Simulation summary

CaCN2 (space group R-3m)
functional: r2SCAN meta-GGA
lattice parameter a: 3.689 Å
lattice parameter c: 14.83 Å
ρ: 2.283 g/cc
nearest-neighbor distance averaged over all atoms: 1.539 Å
average distance between Ca and its 6 nearest neighbours: 2.465 Å
experiment: a = 3.68, c = 14.88 Å (F5_1 type), density 2.3 g/cm³ (given as specific gravity)

In3Al3Sb2As4 (space group P3m1), at 2 GPa
functional: DFT-LDA
calculated minimum vertical band gap: 0.155 eV

Ba2Ti3O8 (space group C2/m)
functional: HSE06 hybrid DFT
calculated bandgap energy: 4.36 eV

ordered Ti1.5Hf0.5In (space group P4/mmm)
functional: r2SCAN meta-GGA
ρab (phonon-limited, 300 K): 22.67 μΩ cm
λep: 0.294
electron mean free path at 300 K: 5.496 nm

Hf2GaAs3 (space group P-4m2)
functional: BEEF-vdW
DOS within ~0.2 eV of EF: 0.361 states/eV per atom

KAu2 (space group Imma)
functional: HISS
atomic volume: 26.1 Å^3/atom
experiment: KAu2 (P63/mmc): volume 22.34 Å³/atom (diffraction)

V2AgPd5 (space group I4/mmm), lattice fixed to that of V2NiPd5
functional: r2SCAN meta-GGA
DOS within ~0.2 eV of EF: 0.561 states/eV per atom
electron spin polarization in an energy window around EF: 76.20 %
largest local magnetic moment (spin contribution): 1.859 μ_B

NaMgSb (space group F-43m)
functional: BEEF-vdW
B0: 31 GPa

La2Pt2Mg (space group Immm)
functional: r2SCAN meta-GGA
Debye characteristic temperature from elastic data: 189.0 K

ordered LaIn0.5Al0.5 (space group P4/mmm)
functional: HSE06 hybrid DFT
remark: doubtful: it includes the strain energy of another functional's geometry
formation energy from the elements: -0.53 eV per atom

YAg2Zn2 (space group I4/mmm), +1.2% biaxial strain parallel to (110)
functional: r2SCAN meta-GGA
relative change in the (110) interplanar spacing: -0.920 %

NaGaH4 (space group F-43m)
functional: PBEsol+D3(BJ)
formation energy from the elements: -0.07 eV per atom

Ru2Ni4Al3Ge3 (space group I4/mmm)
functional: SOGGA
formation energy from the elements: -0.48 eV per atom

Nb2IrPt5 (space group I4/mmm), -3% uniaxial deformation along [100], cell otherwise fixed
functional: PET-OMat-S (machine-learned potential)
energy difference ΔE with respect to the unstrained lattice: 19.65 meV atom⁻¹
stress along the uniaxial loading direction (positive for tension): -14.00 GPa

Sc3TiAu4 (space group P4/mmm)
functional: r2SCAN meta-GGA
magnetic moment per atom: 0.17 μB/atom

V2Ta3 (space group R-3m)
functional: PBEsol+DMFT
long-time d-shell moment in the paramagnet (maximum over sites): 0.459 μ_B
largest instantaneous d-shell moment m_inst: 1.900 μ_B
ratio of the quasiparticle effective mass to the band mass: 1.261